trigonal ZrHf2S4Te2 (No. 156), 1 GPa by rVV10 -> density of states within about 0.2 eV of the Fermi level 0.271 states/eV per atom
rhombohedral Zn7Se2Te5 (No. 160) by PBEsol -> energy of formation -0.46 eV per atom
trigonal MoVP2 (No. 164) by MACE-MPA-0 (machine-learned potential) -> bulk modulus 229 GPa
tetragonal Hg4PbSe5 (No. 119) by PBEsol+D3(BJ) (remark: doubtful: it includes the strain energy of another functional's geometry) -> energy of formation -0.16 eV per atom
monoclinic NaSbTe2 (No. 12) by r²SCAN -> volume 31.8 Å³ per atom
monoclinic AuCs4HCl2 (No. 10), +1% [010] uniaxial strain by r²SCAN (remark: without LO-TO splitting) -> top optical phonon 415 cm⁻¹
monoclinic YAg5Ba2Se5S (No. 8) by r²SCAN -> volume 25.5 Å³ per atom
tetragonal Fe2SrSiP (No. 107), same cell size and shape as CaFe2SiP by r²SCAN -> density of states within about 0.2 eV of the Fermi level 0.635 states/eV per atom
orthorhombic PtAu2 (No. 71), same cell size and shape as Rh2Pt by HSE06 (remark: without LO-TO splitting) -> top optical phonon 207 cm⁻¹
TlGeSbI6 (P312) by PBEsol -> elastic constant C13 11.59 GPa, elastic constant C33 15.04 GPa, elastic constant C44 6.95 GPa, Poisson's ratio (Hill average) 0.347, longitudinal speed of sound in a polycrystal 2.058 km/s, transverse speed of sound in a polycrystal 0.997 km/s
rhombohedral ZnCd2BeS4 (No. 160) by DD-RSH-CAM -> calculated band gap 3.13 eV
tetragonal PtRu (No. 123), strained +6.75% in shear between [100] and [001] by HSE06 -> lowest optical phonon at the zone centre (negative if imaginary) 130.2 cm⁻¹
Th3P4-type Zr3N4 by GAM (remark: without LO-TO splitting) -> top optical phonon 646 cm⁻¹
orthorhombic Sr3SiO (No. 74) by HISS -> volume 25.3 Å³ per atom [experiment: Sr3SiO (Pnma): volume = 25.54 Å³/atom (diffraction)]
rhombohedral SnInZnBa (No. 160) by AM05 -> energy of formation -0.31 eV per atom
rhombohedral AcNaTe2 (No. 166) by r²SCAN -> static permittivity 13.6